Calculated properties

Al1 B4 N5 (No. 119); TPSS; V/N: 6.8 Å³ per atom
Ge1 Mg1 N2 (No. 122); SG4; V/N: 11.7 Å³ per atom
Ba2Nb2O7 (C2/m), at 8 GPa; AM05; V/N: 14.9 Å³ per atom
Al1 La1 O8 Ta2 (No. 44); PET-OMat-S (machine-learned potential); V/N: 13.4 Å³ per atom
B2 C2 Y1 (No. 140); r2SCAN meta-GGA; V/N: 10.2 Å³ per atom
N2 Ta1 V1 (No. 25); MACE-MPA-0 (machine-learned potential); V/N: 9.9 Å³ per atom
CsCl-type RhIn; r2SCAN meta-GGA; V/N: 16.4 Å³ per atom [measured: volume 16.32 Å³/atom (diffraction)]
Cu1 Pd1 Y2 (No. 225); GGA-PBEsol; V/N: 20.5 Å³ per atom